Simulation summary

Compound; Symmetry; System; experiment; Method; Result
YSc4N5; I4/m; +2% biaxial strain in the (110) plane; -; DFT-PBEsol; "E(ε) − E(0) 12.45 meV atom⁻¹; mean in-plane stress (negative in compression) 8.130 GPa"
D019 Fe3Sn; #194; -; net moment 1.7 μB/atom (at 2 K, by SQUID magnetometry, on a single crystal); DFT-PBE; magnetic moment per atom 1.7 μ_B/atom
HfTi7Si8; Pm; -2.4% uniaxial strain along [100]; -; DFT-r2SCAN; "a-axis lattice constant 4.907 Å; unit-cell parameter b 3.665 Å; c lattice constant 13.21 Å; volumetric mass density 5.160 g/cc; avg. NN distance r_NN 2.469 Å; shortest bond length from Si to its first coordination sphere 2.380 Å"
Y2Sc2AlN5; #12; -; -; DFT-PBE; E_f -1.8 eV atom⁻¹